First-principles data

| Crystal | Space group | measured | Theory | Calculated band-gap energy [eV] |
|---|---|---|---|---|
| jagüéite (Cu$_2$Pd$_3$Se$_4$) | - | - | r2SCAN meta-GGA | 0.0 |
| Cd4As2IBr | I-42m | - | HSE06 hybrid DFT | 1.4 |
| Rb8Cu5Pd7S16 | P-1 | - | r2SCAN+rVV10 | 0.5 |
| Au3 Pd2 | P$\bar{3}$m1 | - | r2SCAN meta-GGA | 0.0 |
| BaPt5In2 | C2/m | - | r2SCAN meta-GGA | 0.0 |
| S2 Ta3 | I4/mmm | - | r2SCAN meta-GGA | 0.0 |
| Au7 Bi1 Cr1 | P4mm | - | r2SCAN meta-GGA | 0.0 |
| AlSb | F-43m | band gap = 1.68 eV (27 K) | r2SCAN+rVV10 | 1.4 |
| Mg4BAsSe4 | Pca21 | - | r2SCAN+rVV10 | 0.4 |
| Mn2 S4 V1 | Cmmm | - | r2SCAN+rVV10 | 0.0 |
| ZnTi2GeS6 | Pmn21 | - | r2SCAN+rVV10 | 0.4 |
| Ga2 Si1 Te5 | P4$_3$ | - | r2SCAN+rVV10 | 1.4 |
| Be7Si2O11 | P21 | - | r2SCAN meta-GGA | 6.9 |
| CdTe (cadmium(II) telluride) | Pnnm | CdTe (F-43m): band gap = 1.4 eV (p-type electrode) | r2SCAN+rVV10 | 1.2 |
| Ba2 Ni1 O5 Pd1 | P2/m | - | r2SCAN+U | 0.0 |
| dolomite calcium magnesium dicarbonate | R$\bar{3}$ | - | HSE06 hybrid DFT | 7.2 |